Simulation summary

Ti2WSi2Ge4 in No. 5, under uniaxial strain of +0.8% in the [010] direction
functional: LDA
density of states within about 0.2 eV of the Fermi level: 0.310 states/eV per atom

InAlAsN in Pmm2, +0.75% biaxial strain in the (001) plane
functional: PBE+D3
remark: doubtful: the k-mesh, or the interpolation on it, may be too coarse
density of states within about 0.2 eV of the Fermi level: 0.272 states/eV per atom

CuAl3 in C2/m, +2.4% uniaxial strain along [100]
functional: PBE
density of states within about 0.2 eV of the Fermi level: 0.353 states/eV per atom

RuVO4 in No. 65
functional: PBEsol
density of states within about 0.2 eV of the Fermi level: 0.573 states/eV per atom

PtIrSi in No. 216
functional: PBE
density of states within about 0.2 eV of the Fermi level: 0.691 states/eV per atom
mean Fermi velocity: 3.587 10⁵ m/s

MoP in P-6m2, +2% biaxial strain in the (0001) plane, other dimensions held
functional: LAK
density of states within about 0.2 eV of the Fermi level: 0.408 states/eV per atom
mean Fermi velocity: 5.867 10⁵ m/s

NaBaSnBiO6 in No. 216
functional: PBEsol
remark: doubtful
density of states within about 0.2 eV of the Fermi level: 0.167 states/eV per atom

TaNbN2 in No. 187, ε_biax = -1% in the (0001) plane
functional: PBEsol
density of states within about 0.2 eV of the Fermi level: 0.189 states/eV per atom
mean Fermi velocity: 4.184 10⁵ m/s

gallium antimonide in No. 119, at p = 0.5 GPa
functional: LDA
density of states within about 0.2 eV of the Fermi level: 0.393 states/eV per atom
mean Fermi velocity: 11.88 10⁵ m/s

Ti3Ir3GeSi2 in No. 189
functional: r2SCAN+rVV10
density of states within about 0.2 eV of the Fermi level: 0.584 states/eV per atom

NiCuSe2S2 in P2/m
functional: PBE
density of states within about 0.2 eV of the Fermi level: 0.593 states/eV per atom

TaW2Mo2 in No. 12, ε_biax = +0.8% in the (001) plane
functional: r2SCAN
density of states within about 0.2 eV of the Fermi level: 0.411 states/eV per atom
energy relative to the unstrained cell: 2.602 meV/atom
mean in-plane stress, positive in tension: 3.318 GPa

sulfur in No. 166
functional: LDA
density of states within about 0.2 eV of the Fermi level: 0.433 states/eV per atom
mean Fermi velocity: 15.14 10⁵ m/s
energy relative to the P3221 structure: 311.3 meV/atom

HfWSi in No. 216
functional: r2SCAN
density of states within about 0.2 eV of the Fermi level: 0.946 states/eV per atom
mean Fermi velocity: 2.086 10⁵ m/s

Au3Li in No. 221
functional: PBEsol
remark: doubtful
density of states within about 0.2 eV of the Fermi level: 0.255 states/eV per atom

ScNbGa2 in Pmm2
functional: PBE
density of states within about 0.2 eV of the Fermi level: 0.694 states/eV per atom
mean Fermi velocity: 3.057 10⁵ m/s

η2-AlCu, under uniaxial strain of +0.8% in the [100] direction
functional: PBEsol
density of states within about 0.2 eV of the Fermi level: 0.205 states/eV per atom
energy relative to the unstrained cell: 0.476 meV/atom
uniaxial stress, positive in tension: 1.321 GPa

VNbCSi in R3m
functional: LDA
density of states within about 0.2 eV of the Fermi level: 0.916 states/eV per atom
mean Fermi velocity: 3.442 10⁵ m/s

delta′-LiAl3 in Pm-3m, +4.5% shear strain between [001] and [110]
functional: r2SCAN+D3(BJ)-ATM
density of states within about 0.2 eV of the Fermi level: 0.293 states/eV per atom
mean Fermi velocity: 12.25 10⁵ m/s
energy relative to the unstrained cell: 5.538 meV/atom
shear stress: 2.464 GPa

SrNi2Ge2 in No. 139, at the lattice parameters of LaNi2Ge2
functional: r2SCAN
density of states within about 0.2 eV of the Fermi level: 0.598 states/eV per atom

NaCuAs in No. 194, at the lattice parameters of NaAgAs
functional: SCAN
remark: doubtful
density of states within about 0.2 eV of the Fermi level: 0.436 states/eV per atom

TiReS4 in No. 187, at p = 4 GPa
functional: LDA (VWN)
density of states within about 0.2 eV of the Fermi level: 0.752 states/eV per atom

β-manganese dioxide in No. 136, -1.5% biaxial (100) strain at constant perpendicular cell length
functional: PBEsol
density of states within about 0.2 eV of the Fermi level: 0.232 states/eV per atom
largest spin moment on one atom: 2.367 μB
energy relative to the unstrained cell: 6.862 meV/atom
mean in-plane stress, positive in tension: -7.554 GPa
lab value: unstrained MnO2 (rutile, P42/mnm): ordered moment = 2.34 μB (for Mn, neutron scattering)

PtAgCuAl in No. 47
functional: PBEsol
density of states within about 0.2 eV of the Fermi level: 0.376 states/eV per atom
mean Fermi velocity: 7.019 10⁵ m/s

MoCo2Al in No. 225, under uniaxial strain of -3% in the [001] direction
functional: PBE
density of states within about 0.2 eV of the Fermi level: 0.935 states/eV per atom
mean Fermi velocity: 2.346 10⁵ m/s
spin polarisation near the Fermi level: 11.95 %
largest spin moment on one atom: 1.094 μB

Ta2NbGe6 in No. 21
functional: PBEsol
density of states within about 0.2 eV of the Fermi level: 0.388 states/eV per atom

MgCuPCl in No. 25, at p = 1.5 GPa
functional: LDA
density of states within about 0.2 eV of the Fermi level: 0.230 states/eV per atom
mean Fermi velocity: 5.053 10⁵ m/s

TaSnPtS6 in P3m1, at 1 GPa
functional: rev-vdW-DF2
density of states within about 0.2 eV of the Fermi level: 0.234 states/eV per atom

rock-salt VC in Fm-3m
functional: PBEsol
density of states within about 0.2 eV of the Fermi level: 0.544 states/eV per atom
mean Fermi velocity: 4.802 10⁵ m/s
elastic constant C12: 142.7 GPa
elastic constant C44: 194.4 GPa

Mn2NCl in No. 156, FM
functional: PBE
density of states within about 0.2 eV of the Fermi level: 0.556 states/eV per atom
mean Fermi velocity: 1.967 10⁵ m/s
spin polarisation near the Fermi level: 22.52 %
largest spin moment on one atom: 3.270 μB

ReMoS4 in No. 160
functional: LAK
density of states within about 0.2 eV of the Fermi level: 0.617 states/eV per atom

Mn2Co3Ni3 in No. 115, under uniaxial strain of +2% in the [001] direction
functional: PBE
density of states within about 0.2 eV of the Fermi level: 1.423 states/eV per atom
spin polarisation near the Fermi level: 5.92 %
largest spin moment on one atom: 2.940 μB
energy relative to the unstrained cell: 1.879 meV/atom
uniaxial stress, positive in tension: 2.454 GPa